DFT results

Compound; Symmetry; Functional; Volume [Å³ per atom]; experiment
Cs2EuSiTe4; I-42m; PBE; 42.7; -
Cu4FeS12; P2/m; PBE; 17.0; -
magnesium boron nitride; P4/mmm; r²SCAN; 10.7; Mg3BN3 (P63/mmc): volume = 12.46 Å³/atom (diffraction)
FrRbAl2F8; P4/mmm; r²SCAN; 14.9; -
ordered Na0.5Li0.5Cl; Fd-3m; PBE; 20.0; -
LiNiWCl6; P222_1; r²SCAN+U+rVV10; 21.7; -
ZrTi2W2; I4/mmm; PBE; 17.8; -
URh2Si2; I4/mmm; r²SCAN; 16.4; volume = 16.10 Å³/atom (diffraction)
CsFeF4; P4/nmm; r²SCAN+U; 16.6; -
GaBP2O8; P3_221; r²SCAN; 11.1; -
Li2VBr4; Cmmm; r²SCAN+U; 23.4; -
KCoCl3; C2/c; r²SCAN+rVV10; 27.1; -
Li2La2Ti3O10; I4/mmm; r²SCAN+U; 11.5; -
Li2CoBr4; Cmmm; r²SCAN+U; 23.1; -
phosphoryl trifluoride; P-3m1; PBE+D3; 15.8; -
NaB2F7; C2; r²SCAN; 14.2; -